wurtzite aluminium nitride (space group No. 186), (0001) plane strained biaxially by +3.6% by GGA-PBEsol => volume 10.9 Å³ per atom; vs experimental value: unstrained AlN (P63mc): volume 10.43 Å³/atom (diffraction)
silicon(IV) oxide (space group No. 152) by LDA => density 2.699 g/cm³, mean distance to the nearest neighbour 1.613 Å, lattice constant a 4.878 Å, lattice constant c 5.381 Å, mean distance from the Si site to its 4 nearest neighbours 1.615 Å; vs experimental value: density 2.65 g/cm³ (β-quartz (low-temperature form, trigonal), 293 K), a = 4.913, c = 5.405 Å (quartz, 298 K)
Cu2ScGaO4 (copper scandium gallium oxide) (space group No. 164) by r²SCAN => elastic constant C33 447.9 GPa, elastic constant C44 24.84 GPa, Poisson's ratio (Hill average) 0.349, longitudinal speed of sound in a polycrystal 6.582 km/s, transverse speed of sound in a polycrystal 3.170 km/s, elastic Debye temperature 464.6 K
NaScMn2O6 (sodium scandium manganese oxide) (space group No. 121) by GGA-PBE (remark: not the ground state) => magnetic moment 0.60 μB per atom
YScInN3 (yttrium scandium indium nitride) (space group No. 156) by r²SCAN => volume 12.9 Å³ per atom
ordered PbZr0.5Ti0.5O3 (space group No. 25) by LAK (remark: doubtful: it includes the strain energy of another functional's geometry) => formation energy -2.76 eV per atom
TaVN2 (space group P-6m2), at 3 GPa by LDA => volume 9.3 Å³ per atom
cuprite red copper oxide by GGA-PBEsol => lowest optical phonon at the zone centre (negative if imaginary) 64.74 cm⁻¹
rock-salt CdS (space group Fm-3m) by HSE06@PBE => theoretical smallest direct gap 2.487 eV; vs experimental value: CdS (P63mc): band gap 2.4 eV (bulk)
intermetallic ThCu2 (space group No. 191) by r²SCAN => density 10.36 g/cm³, mean distance to the nearest neighbour 2.699 Å, lattice constant a 4.359 Å, lattice constant c 3.499 Å, mean distance from the Cu site to its 3 nearest neighbours 2.517 Å; vs experimental value: a = 4.387, c = 3.472 Å (AlB2 type)
TaVCSi (space group No. 160), 5 GPa by GGA-PBE => lattice constant a 3.010 Å, lattice constant c 19.35 Å, density 8.927 g/cm³, mean distance to the nearest neighbour 2.210 Å, shortest distance from Si to its first shell of neighbours 2.645 Å, longest distance from Si to its first shell of neighbours 3.010 Å
trigonal Se (space group P3221) by LDA => electron effective mass 0.08 electron masses
RbSn2P3O12 (space group R-3), +1.6% uniaxial strain along [0001] by GGA-PBEsol => theoretical smallest direct gap 3.554 eV
CaSn3Se2S2 (space group P4/mmm), +2% biaxial strain in the (001) plane by GGA-PBEsol => volume 25.7 Å³ per atom
Nb3AlN4 (niobium aluminum nitride) (space group No. 187) by GGA-PBE => formation energy -1.01 eV per atom
anatase-type tin(IV) oxide, cell parameters taken from ZrO2 by GGA-PBE (remark: without LO-TO splitting) => highest zone-center phonon 693 cm⁻¹; vs experimental value: unstrained SnO2 (rutile (cassiterite), P42/mnm): highest zone-centre phonon 773 cm⁻¹ (Raman)
ordered AlP0.5As0.25Sb0.25 (space group No. 25) by GGA-PBEsol => hole mass (harmonic mean over directions) 0.360 m_e, shear modulus (Hill average) 38.90 GPa, Young's modulus (Hill average) 99.10 GPa, Poisson's ratio (Hill average) 0.274, Vickers hardness (empirical estimate) 5.874 GPa
Sc2O2Te (space group No. 139) by GGA-PBE => density 5.046 g/cm³, mean distance to the nearest neighbour 2.342 Å, lattice constant a 3.727 Å, lattice constant c 11.82 Å, mean distance from the Te site to its 22 nearest neighbours 3.504 Å
rhombohedral KNbO3 (space group R3m), +2% uniaxial strain along [0001], other dimensions held by GGA-PBE => static dielectric constant 22.1; vs experimental value: unstrained KNbO3 (perovskite, Amm2): static permittivity 700 (298 K)
lead hafnium oxide (space group No. 87) by GGA-PBEsol (remark: doubtful: it includes the strain energy of another functional's geometry) => energy relative to the Pm-3m structure 89.07 meV/atom
ordered Ba0.5Ca0.5HfO3 (space group No. 99), P4mm site ordering, fraction of unlike pairs = 33% by r²SCAN (remark: doubtful: it includes the strain energy of another functional's geometry) => formation energy -3.66 eV per atom
BaMnSb2 (barium manganese antimonide) (space group No. 139), 1 GPa by GGA-PBEsol => change in volume -2.186 %
Cd4S2TeSe (space group P1) by SevenNet-0 (machine-learned potential) => transverse speed of sound in a polycrystal 1.516 km/s, elastic Debye temperature 164.8 K
LiBSiO4 (space group No. 82) by GGA-PBEsol (remark: without LO-TO splitting) => highest zone-center phonon 976 cm⁻¹
Zr2Ti3N5 (space group C2/m), +1.5% biaxial strain in the (001) plane by GGA-PBE => density of states within about 0.2 eV of the Fermi level 0.435 states/eV per atom, energy relative to the unstrained cell 7.331 meV/atom, mean in-plane stress, positive in tension 7.263 GPa
h-BN (space group P63/mmc) by GFN1-xTB (tight binding) => volume 9.2 Å³ per atom; vs experimental value: volume 9.04 Å³/atom (diffraction)
BaSnN2C2S2Cl2 (space group No. 6), (001) plane strained biaxially by -0.8% by GGA-PBEsol => electron effective mass 0.86 electron masses
Mg4SnN4 (magnesium tin nitride) (space group No. 215) by PET-OMAD-S (machine-learned potential) => volume 13.1 Å³ per atom
ScInO3 (scandium indium oxide) (space group No. 155), (0001) plane strained biaxially by +2% by revPBE => electron effective mass 0.35 electron masses
ordered AlP0.5As0.5 (space group No. 6) by PBE+D3 => hole mass (harmonic mean over directions) 0.286 m_e
A15 trichromium silicide, (110) plane strained biaxially by +2% by PET-OMat-S (machine-learned potential) => volume 11.8 Å³ per atom; vs experimental value: unstrained Cr3Si (Pm-3n): volume 11.81 Å³/atom (diffraction)
BiAlO3 (bismuth aluminum oxide) (space group No. 194), cell parameters taken from LuAlO3 by GGA-PBE => theoretical smallest direct gap 1.608 eV